First-principles data

At the r2SCAN, from the Fermi surface level, ordered Hf0.5Ti0.5Ir3 (space group P4/mmm) shows a mean free-carrier plasma frequency ω_pl of 5.57 eV.

At the r2SCAN, from the Fermi surface level, HfTa3C4 (space group R-3m) shows a mean free-carrier plasma frequency ω_pl of 6.04 eV.

At the r2SCAN, from the Fermi surface level, Co (space group Fm-3m) shows a mean free-carrier plasma frequency ω_pl of 7.99 eV. As measured, Co (P63/mmc) has a plasma energy of 3.97 eV (Drude fit by eye to infrared optical constants).

At the r2SCAN+rVV10, from the Fermi surface level, La2Rh3Bi2 (space group I213) shows a mean free-carrier plasma frequency ω_pl of 1.50 eV.